Calculated properties

compound & symmetry & experiment & functional & result \\
\hline
Y$_2$MgS$_3$F$_2$ & I4/mmm, #139 & - & r²SCAN & magnetization M 0.0 μB/atom \\
Cs$_4$MgBi$_2$ & R$\bar{3}$m, #166 & - & r2SCAN+rVV10 & density 4.01 g/cm3; E$_{hull}$ (compound itself excluded from the hull) 79 meV/atom; atomisation energy per atom 1.94 eV/atom \\
BaFe$_2$S$_3$ & Amm2, #38 & BaFe2S3 (Cmcm): ordered moment = 1.043 μB (single crystal, for Fe, 4 K, single-crystal neutron diffraction) & r²SCAN & maximum magnetic moment on an individual atom 3.10 μB; saturation magnetization 0.00 T; energy advantage of parallel spin alignment over the best alternative arrangement -196 meV per magnetic atom \\
Ca$_2$PoBr$_2$ & R$\bar{3}$m, #166 & - & rev-vdW-DF2 & computed smallest direct gap 2.39 eV \\
RbCaBi & Pnma, #62 & - & r²SCAN & magnetization M 0.0 μB/atom \\
δ-Ni$_2$Si & - & bulk modulus = 147 GPa (orthorhombic Pbnm, x-ray diffraction) & r²SCAN & bulk modulus B 215 GPa \\
TlNiCl$_3$ & P6$_3$/mmc, #194 & - & r2SCAN+rVV10 & shear modulus 7.3 GPa; E 20 GPa \\
LiPdBe & P4/nmm, #129 & - & r²SCAN & heat of formation -0.4 eV/atom \\
Cs$_2$SrMn$_4$As$_4$ & I4/mmm, #139 & - & r2SCAN+rVV10 & computed smallest direct gap 0.84 eV \\
Rb3Ag3Bi2 & R-3m & - & HSE & computed VBM–CBM gap 1.5 eV \\
LiTiTe$_2$ & P$\bar{3}$m1, #164 & - & r2SCAN+D4 & computed VBM–CBM gap 0.0 eV \\
Gd$_2$ZnSb$_4$ & P$\bar{4}$m2, #115 & - & r²SCAN & shear modulus 32 GPa; E 82 GPa \\
CdPdCl$_6$ & R3, #146 & - & r2SCAN+rVV10 & density 3.68 g/cm3; E$_{hull}$ (compound itself excluded from the hull) -30 meV/atom; atomisation energy per atom 2.63 eV/atom \\
CrPt3 & Pm-3n & Cr0.25Pt0.75 (Pm-3m): saturation moment per atom = 0.63 μB (spontaneous magnetization) & GGA-PBE & magnetization M 0.0 μB/atom \\
La$_2$AlGe$_2$ & Immm, #71 & - & r²SCAN & magnetization M 0.1 μB/atom \\
cubic CaSiO3 perovskite & Pm-3m & - & HSE & computed smallest direct gap 6.93 eV \\